First-principles data

Calculations on CoCu (space group P3m1) (+1% biaxial strain in the (0001) plane) with DFT-PBEsol yield a net spin moment of 0.81 μ_B/atom.
Calculations on Mo (+1.5% biaxial strain in the (001) plane, other dimensions held) with optB88-vdW yield a calculated band-gap energy of 0.00 eV. In experiments on unstrained Mo (Im-3m), the band gap is 0 eV (a metal, no gap).
With DFT-PBE, we obtain for ZrTi3O8 (space group Cm) (+0.8% biaxial strain in the (100) plane) (remark: doubtful) a hole effective mass (harmonic mean over directions) of 5.892 m₀.
With rigid-ion Morse (force field), we obtain for MgZnSnGeO6 (space group R3) an average volume per atom of 10.6 Å³/atom.
Calculations on NbRh (space group Pmma) with SCAN yield a mean density of states in a window of roughly ±0.2 eV centred on EF of 0.894 states/eV per atom and a Fermi-surface average of vF of 4.291 10⁵ m/s.
Calculations on AlIn5N6 (space group P31m) with DFT-PBE yield a calculated direct gap Eg,dir of 0.215 eV.
Calculations on PbSrRu2O6 (space group Fm-3m) with DFT-PBE (remark: doubtful: the run may have ended in a false, metastable or unconverged electronic or spin state) yield a mean density of states in a window of roughly ±0.2 eV centred on EF of 1.071 states/eV per atom and a largest local spin magnetic moment μ_spin of 0.000 Bohr magnetons.
With DFT-PBEsol, we obtain for cubic LaAlO3 (space group Pm-3m) (-1.5% biaxial strain in the (001) plane) a theoretical density of 6.726 g/cc, an average distance from each atom to its closest neighbor of 2.023 Å, a shortest center-to-vertex distance in the O coordination polyhedron of 1.859 Å, a longest O–neighbour distance in the first coordination sphere of 1.909 Å and an out-of-plane strain normal to (001) of 1.124 %. Experiment gives unstrained LaAlO3 (pseudocubic perovskite, R-3c) a density of 6.51 g/cm³ (single crystal, 298 K).
Calculations on AlB2N2P (space group P3m1) with DFT-PBEsol yield an average volume per atom of 9.4 Å³/atom.
Calculations on MgSnS2 (space group P4/nmm) (at 2 GPa) with r²SCAN+rVV10 yield a hole effective mass (harmonic mean over directions) of 0.926 m₀.
With PET-OMAD-S+D3(BJ) (machine-learned potential), we obtain for W4Se7S (space group Cm) (-3% biaxial strain in the (001) plane) a ΔE vs. the undeformed cell of 19.23 meV per atom and a mean in-plane normal stress in the tension-positive convention of -6.089 GPa.
With DFT-PBEsol, we obtain for HfTiSiGe (space group Pm) an average volume per atom of 16.3 Å³/atom.